First-principles data

According to DFT (LDA), a chlorine-for-selenium substitution (Cl_Se) (site 3 of 3) in rhombohedral Pb4SnS2Se3 (R3m) (1 in 12) has a calculated widest DOS gap near the Fermi level EF of 0.248 eV and a calculated gap between the highest occupied and lowest unoccupied levels of 0.000 eV.
According to hybrid DFT (HSE06), CdZn5SeTe5 (P3m1) has a calculated widest DOS gap near the Fermi level EF of 1.886 eV and a calculated gap between the highest occupied and lowest unoccupied levels of 1.886 eV.
At the DFT (r2SCAN) level, In substituting for Cd (site 5 of 6) in Cd2SSe (Pmm2) (1 in 16) shows a calculated widest DOS gap near the Fermi level EF of 0.987 eV and a calculated gap between the highest occupied and lowest unoccupied levels of 0.000 eV.
According to r2SCAN0, tetragonal AgCuCdGeSe4 (I-4) has a calculated widest DOS gap near the Fermi level EF of 1.779 eV and a calculated gap between the highest occupied and lowest unoccupied levels of 1.779 eV.
According to DFT (r2SCAN), a chlorine-for-selenium substitution (Cl_Se) in orthorhombic Cd2HgSeTe2 (Cmc21) (1 in 6) has a calculated widest DOS gap near the Fermi level EF of 0.648 eV and a calculated gap between the highest occupied and lowest unoccupied levels of 0.000 eV.
At the LC-ωPBE level, a neutral oxygen vacancy (V_O) (next to 4 Cd and 1 Sn) in monoclinic Cd4HfSnO8 (P2/m) (28-atom cell) shows a calculated widest DOS gap near the Fermi level EF of 5.942 eV and a calculated gap between the highest occupied and lowest unoccupied levels of 5.942 eV.
At the r2SCAN+rVV10 level, tetragonal Cs3LaI6 (P42/m) shows a calculated widest DOS gap near the Fermi level EF of 3.722 eV and a calculated gap between the highest occupied and lowest unoccupied levels of 3.722 eV.
At the CAM-B3LYP level, WMo3Se8 (Imm2) shows a calculated widest DOS gap near the Fermi level EF of 3.494 eV and a calculated gap between the highest occupied and lowest unoccupied levels of 3.494 eV.
According to hybrid DFT (HSE06), defect chalcopyrite MnGa2Se4 has a calculated widest DOS gap near the Fermi level EF of 2.459 eV, a calculated gap between the highest occupied and lowest unoccupied levels of 2.459 eV and a highest spin moment of any atom of 4.556 μB. As measured, it has an optical gap of 2.5 eV (at 298 K, from a Tauc plot of absorption, on a single crystal) and an ordered moment of 4.8 μB (for Mn, neutron powder diffraction at 4.2 and 3 K).
According to HSE03, Pt substituting for Cu in CuPS3 (P42/mnm) (12.5% Pt) (remark: doubtful: the run may have ended in a false, metastable or unconverged electronic or spin state) has a calculated widest DOS gap near the Fermi level EF of 1.230 eV and a calculated gap between the highest occupied and lowest unoccupied levels of 0.000 eV. In the lab, undoped CuPS3 (P42/mnm) shows a band gap of 2.2 eV (298 K, UV-vis diffuse reflectance).
According to HISS, a neutral lead vacancy (V_Pb) in a sheet of PbZnTe2 (36-atom cell) has a calculated widest DOS gap near the Fermi level EF of 1.180 eV, a total spin magnetic moment of the cell of 2 μB and a highest spin moment of any atom of 0.466 μB.
At the MGGAC level, a phosphorus-for-sulfur substitution (P_S) (site 4 of 4) in trigonal Hf2SnS4Se2 (P3m1) (1 in 16) (remark: doubtful: the moment doesn't fit the electron count, so bands are partly filled on this k-mesh) shows a calculated widest DOS gap near the Fermi level EF of 0.774 eV and a calculated gap between the highest occupied and lowest unoccupied levels of 0.000 eV.
According to r2SCAN+D4, a neutral cesium vacancy (V_Cs) (site 2 of 2) in monoclinic Cs2Na3LiAs2 (Pm) (32-atom cell) has a calculated widest DOS gap near the Fermi level EF of 0.775 eV and a calculated gap between the highest occupied and lowest unoccupied levels of 0.000 eV.
At the hybrid DFT (HSE06) level, an indium-for-thallium substitution (In_Tl) in orthorhombic TlGaO2 (Ima2) (1 in 8) shows a calculated widest DOS gap near the Fermi level EF of 2.539 eV and a calculated gap between the highest occupied and lowest unoccupied levels of 2.539 eV.
According to DFT (LDA), trigonal Na2Nb2Se3S (P3m1) has a calculated widest DOS gap near the Fermi level EF of 0.448 eV and a calculated gap between the highest occupied and lowest unoccupied levels of 0.448 eV.
At the B3LYP level, a cesium-for-rubidium substitution (Cs_Rb) (site 1 of 3) in monoclinic Rb3KAu2Sb2 (Pm) (1 in 12) shows a calculated widest DOS gap near the Fermi level EF of 2.016 eV and a calculated gap between the highest occupied and lowest unoccupied levels of 2.016 eV.
At the DFT (PBEsol) level, a strontium-for-sodium substitution (Sr_Na) in rhombohedral NaAg2AlF6 (R-3) (1 in 4) shows a calculated widest DOS gap near the Fermi level EF of 1.931 eV and a calculated gap between the highest occupied and lowest unoccupied levels of 0.000 eV.
According to hybrid DFT (HSE06), Se substituting for Te in Cs3RbTe2 (P-4m2) (1 in 8) has a calculated widest DOS gap near the Fermi level EF of 2.504 eV and a calculated gap between the highest occupied and lowest unoccupied levels of 2.504 eV.
According to MS1, tetragonal Mg5ZnO6 (P4/mmm) has a calculated widest DOS gap near the Fermi level EF of 3.210 eV and a calculated gap between the highest occupied and lowest unoccupied levels of 3.210 eV.
According to hybrid DFT (HSE06), a neutral O vacancy (site 3 of 3) in BaPtAs2O8 (C2/m) (36-atom cell) has a calculated widest DOS gap near the Fermi level EF of 2.775 eV and a calculated gap between the highest occupied and lowest unoccupied levels of 2.775 eV.
At the DD-PBE0 level, a neutral barium vacancy (V_Ba) in orthorhombic BaCdS2 (Pnma) (32-atom cell) (remark: doubtful: the cells may be in different spin or electronic states, so their differences needn't come from the stated change) shows a calculated widest DOS gap near the Fermi level EF of 2.339 eV.
According to DFT (PBEsol), Cs substituting for K (site 2 of 2) in K2NaSbCl6 (R3) (1 in 8) has a calculated widest DOS gap near the Fermi level EF of 3.201 eV and a calculated gap between the highest occupied and lowest unoccupied levels of 3.201 eV.
At the DD-RSH-CAM level, Na substituting for Ge (site 2 of 2) in Ge3N4 (P31c) (1 in 12) (remark: doubtful: the moment doesn't fit the electron count, so bands are partly filled on this k-mesh) shows a calculated widest DOS gap near the Fermi level EF of 1.246 eV, a calculated gap between the highest occupied and lowest unoccupied levels of 0.000 eV, a total spin magnetic moment of the cell of 2 μB and a highest spin moment of any atom of 0.617 μB.
At the r2SCAN+D3(BJ) level, a vanadium-for-hafnium substitution in monoclinic HfCl2Br2 (P2/c) (1 in 6) shows a calculated widest DOS gap near the Fermi level EF of 0.749 eV and a calculated gap between the highest occupied and lowest unoccupied levels of 0.692 eV.
At the evGW@r2SCAN level, a bromine-for-chlorine substitution (Br_Cl) in tetragonal Cs2MgMnCl6 (I4/mmm) (1 in 18) shows a calculated widest DOS gap near the Fermi level EF of 6.217 eV and a calculated gap between the highest occupied and lowest unoccupied levels of 6.217 eV.
At the hybrid DFT (HSE06) level, cubic ReSTe (F-43m) shows a calculated widest DOS gap near the Fermi level EF of 0.546 eV and a calculated gap between the highest occupied and lowest unoccupied levels of 0.546 eV.
According to r2SCAN0, chalcopyrite CuBS2 has a calculated widest DOS gap near the Fermi level EF of 3.646 eV and a calculated gap between the highest occupied and lowest unoccupied levels of 3.646 eV. As measured, it has an optical gap of 3.61 eV (at an unstated temperature, by diffuse reflectance, on a powder).
According to PBE0-1/3, a tellurium-for-sulfur substitution (Te_S) (next to 3 Sn) in monoclinic Sn3GeS4Se4 (P2/m) (1 in 8) has a calculated widest DOS gap near the Fermi level EF of 2.040 eV and a calculated gap between the highest occupied and lowest unoccupied levels of 2.040 eV.
At the GAM level, a chlorine-for-selenium substitution (Cl_Se) (site 2 of 5) in trigonal Cd3Zn3Se5Te (P3m1) (1 in 15) shows a calculated widest DOS gap near the Fermi level EF of 0.300 eV and a calculated gap between the highest occupied and lowest unoccupied levels of 0.000 eV.
At the hybrid DFT (HSE06) level, trigonal CsFeMo2O8 (P-3m1) (remark: not the ground state) shows a calculated widest DOS gap near the Fermi level EF of 3.645 eV, a calculated gap between the highest occupied and lowest unoccupied levels of 3.645 eV and a highest spin moment of any atom of 4.204 μB.
According to B1WC, In3P2Sb (P3m1) has a calculated widest DOS gap near the Fermi level EF of 0.341 eV and a calculated gap between the highest occupied and lowest unoccupied levels of 0.341 eV.
At the DFT (r2SCAN) level, zinc-blende ZnSe (F-43m) shows a calculated widest DOS gap near the Fermi level EF of 1.865 eV and a calculated gap between the highest occupied and lowest unoccupied levels of 1.865 eV. In the lab, it shows a band gap of 2.7 eV (bulk).